Computed values

1. GeSe (P63mc): LDA computed minimum direct band gap 0.718 eV [observed: GeSe (Pnma): smallest direct gap 1.15 eV (single crystal, room-temperature absorption)]
2. cubic Cs₂LiBiBr₆ (Fm3̄m, #225), +1% uniaxial strain parallel to [111]: GGA-PBEsol computed minimum direct band gap 3.226 eV
3. monoclinic TaIrO₄ (P2₁/c, #14), under 5 GPa pressure: HSE06@PBE computed minimum direct band gap 2.055 eV
4. orthorhombic GeZrO₄ (Cmmm, #65): GGA-PBE computed minimum direct band gap 1.298 eV
5. trigonal PbSnBr₆ (P312, #149): HSE computed minimum direct band gap 2.736 eV
6. monoclinic Tl₃AsSe₂S (Cm, #8): PBE0@PBE computed minimum direct band gap 2.148 eV
7. hexagonal YNbN₂S (P6̄m2, #187), +0.5% uniaxial strain parallel to [0001]: PBE0@PBE computed minimum direct band gap 2.095 eV
8. orthorhombic Ga₂AlSb₃ (Imm2, #44): PBE0@PBE computed minimum direct band gap 1.397 eV
9. TiO₂(B) (C2/m, #12): GGA-PBE computed minimum direct band gap 3.127 eV [observed: TiO2 (anatase, I41/amd): smallest direct gap 3.98 eV (experiment quoted from earlier work)]
10. Ge3Si7 (Imm2), +3% biaxial strain in the (001) plane: HSE06@PBE computed minimum direct band gap 1.063 eV
11. monoclinic Y₂TaNbO₈ (P2, #3), under 8 GPa pressure: HSE06@PBE computed minimum direct band gap 5.839 eV
12. Na2CO3 (C2/m), -2.4% biaxial strain in the (001) plane: PBE0@PBE computed minimum direct band gap 6.538 eV